* gamma-TiCu (space group P4/nmm, no. 129), +3% biaxial strain in the (110) plane: optB88-vdW density of states N(E) averaged over approximately E_F ± 0.2 eV 0.631 states/eV per atom, mean magnitude of the group velocity on the Fermi surface 3.794 10⁵ m/s, strain energy per atom 17.59 meV atom⁻¹, average in-plane stress (tensile positive) 6.488 GPa
* orthorhombic Zr3MoSi2 (space group Cmmm, no. 65): GGA-PBEsol density of states N(E) averaged over approximately E_F ± 0.2 eV 0.685 states/eV per atom, arithmetic mean of the Voigt and Reuss shear moduli 60.09 GPa, polycrystalline Young's modulus (Hill) 159.0 GPa, ν (Hill average) 0.323, polycrystalline longitudinal elastic wave velocity v_l 5.847 km/s, polycrystalline transverse sound velocity 2.987 km/s
* orthorhombic In2Al2N3As (space group Pmm2, no. 25): LDA density of states N(E) averaged over approximately E_F ± 0.2 eV 0.118 states/eV per atom
* famatinite (Cu3SbS4), +0.8% biaxial strain in the (100) plane: WC density of states N(E) averaged over approximately E_F ± 0.2 eV 0.209 states/eV per atom
* rhombohedral Ti2SiO (space group R3m, no. 160): GGA-PBEsol density of states N(E) averaged over approximately E_F ± 0.2 eV 0.690 states/eV per atom, mean magnitude of the group velocity on the Fermi surface 2.439 10⁵ m/s
* tetragonal Cu4P (space group I4/m, no. 87): LDA density of states N(E) averaged over approximately E_F ± 0.2 eV 0.283 states/eV per atom
* tetragonal V3Si (trivanadium silicide) (space group P4/mmm, no. 123): GGA-PBEsol density of states N(E) averaged over approximately E_F ± 0.2 eV 0.955 states/eV per atom, mean magnitude of the group velocity on the Fermi surface 2.372 10⁵ m/s, isotropically averaged Drude plasma energy 3.659 eV, Drude plasma frequency for light polarized in the basal plane 3.554 eV, Drude plasma energy ħω_p along the c axis 3.861 eV, (ρλ)_avg over directions 9.970 10⁻¹⁶ Ω m² [experiment: V3Si (Pm-3n): plasma energy 3.4 eV (Drude fit to optical constants)]
* cubic Pt2Si (diplatinum silicide) (space group Fm-3m, no. 225): GGA-PBEsol density of states N(E) averaged over approximately E_F ± 0.2 eV 0.563 states/eV per atom, mean magnitude of the group velocity on the Fermi surface 5.042 10⁵ m/s
* orthorhombic WN (tungsten mononitride) (space group Pnma, no. 62): GGA-PBEsol density of states N(E) averaged over approximately E_F ± 0.2 eV 0.406 states/eV per atom, arithmetic mean of the Voigt and Reuss shear moduli 231.9 GPa, polycrystalline Young's modulus (Hill) 582.2 GPa, relative energy E_rel vs. the WC-type polymorph -111.0 meV atom⁻¹, ν (Hill average) 0.255, polycrystalline longitudinal elastic wave velocity v_l 6.553 km/s [experiment: WN (phase not stated): Young's modulus 390 GPa (single crystal)]
* tetragonal YTaAs (space group I4/mmm, no. 139), +0.75% biaxial strain in the (001) plane: MS-B86bl density of states N(E) averaged over approximately E_F ± 0.2 eV 0.610 states/eV per atom, strain energy per atom 1.803 meV atom⁻¹, average in-plane stress (tensile positive) 1.934 GPa
* tetragonal CrRh4 (space group I4/m, no. 87), +1% uniaxial strain along [100], other dimensions held: r2SCAN+rVV10 density of states N(E) averaged over approximately E_F ± 0.2 eV 0.968 states/eV per atom, degree of spin polarisation around E_F 23.78 %, largest on-site spin moment 2.882 Bohr magnetons
* orthorhombic HfNb2Mo (space group Immm, no. 71): HSE density of states N(E) averaged over approximately E_F ± 0.2 eV 0.878 states/eV per atom, mean magnitude of the group velocity on the Fermi surface 4.878 10⁵ m/s
* 1T-tantalum(IV) selenide, +0.8% uniaxial strain along [11-20]: BEEF-vdW density of states N(E) averaged over approximately E_F ± 0.2 eV 0.570 states/eV per atom, mean magnitude of the group velocity on the Fermi surface 4.704 10⁵ m/s, strain energy per atom 0.551 meV atom⁻¹, stress along the uniaxial loading direction (positive for tension) 0.892 GPa
* rhombohedral PdNiO2 (space group R-3m, no. 166), -1% biaxial strain in the (0001) plane: r²SCAN density of states N(E) averaged over approximately E_F ± 0.2 eV 0.568 states/eV per atom, mean magnitude of the group velocity on the Fermi surface 3.148 10⁵ m/s, strain energy per atom 2.252 meV atom⁻¹, average in-plane stress (tensile positive) -3.527 GPa
* rhombohedral Ti2InS (space group R3m, no. 160): r2SCAN+SOC density of states N(E) averaged over approximately E_F ± 0.2 eV 0.797 states/eV per atom, mean magnitude of the group velocity on the Fermi surface 2.602 10⁵ m/s
* trigonal LaAlGa2 (space group P-3m1, no. 164): HSE density of states N(E) averaged over approximately E_F ± 0.2 eV 0.399 states/eV per atom
* NbPtGe (space group P21/m): r²SCAN density of states N(E) averaged over approximately E_F ± 0.2 eV 0.401 states/eV per atom, arithmetic mean of the Voigt and Reuss shear moduli 71.72 GPa, polycrystalline Young's modulus (Hill) 190.8 GPa, ν (Hill average) 0.330, polycrystalline longitudinal elastic wave velocity v_l 4.786 km/s, polycrystalline transverse sound velocity 2.411 km/s
* orthorhombic VRuPtAu (space group Pmmm, no. 47): LDA (VWN) density of states N(E) averaged over approximately E_F ± 0.2 eV 1.045 states/eV per atom, mean magnitude of the group velocity on the Fermi surface 2.558 10⁵ m/s, degree of spin polarisation around E_F 47.54 %, largest on-site spin moment 0.759 Bohr magnetons
* BaFe2Si2N (space group I4/mmm): GGA-PBEsol density of states N(E) averaged over approximately E_F ± 0.2 eV 0.599 states/eV per atom, degree of spin polarisation around E_F -26.91 %, arithmetic mean of the Voigt and Reuss shear moduli 37.86 GPa, polycrystalline Young's modulus (Hill) 103.2 GPa, C11 177.0 GPa, C12 122.5 GPa
* tetragonal Y2AgCu (space group P4/mmm, no. 123): N12 density of states N(E) averaged over approximately E_F ± 0.2 eV 0.622 states/eV per atom, mean magnitude of the group velocity on the Fermi surface 5.301 10⁵ m/s
* hexagonal Mo4SnPN2 (space group P-6m2, no. 187), on the lattice of Ti4SnPN2: r2SCAN+SOC density of states N(E) averaged over approximately E_F ± 0.2 eV 0.788 states/eV per atom
* orthorhombic Mg4NiRh (space group Cmmm, no. 65), -3% biaxial strain in the (010) plane, other dimensions held: r²SCAN density of states N(E) averaged over approximately E_F ± 0.2 eV 0.326 states/eV per atom, strain energy per atom 15.62 meV atom⁻¹, average in-plane stress (tensile positive) -5.415 GPa
* trigonal Ti3VGa2N2 (space group P3m1, no. 156): GGA-PBEsol density of states N(E) averaged over approximately E_F ± 0.2 eV 0.508 states/eV per atom, arithmetic mean of the Voigt and Reuss shear moduli 121.4 GPa, polycrystalline Young's modulus (Hill) 296.9 GPa, C11 330.9 GPa, C12 90.18 GPa, C13 112.7 GPa
* tetragonal MgAuZn2 (space group P4/mmm, no. 123): vdW-DF-cx density of states N(E) averaged over approximately E_F ± 0.2 eV 0.289 states/eV per atom, mean magnitude of the group velocity on the Fermi surface 11.96 10⁵ m/s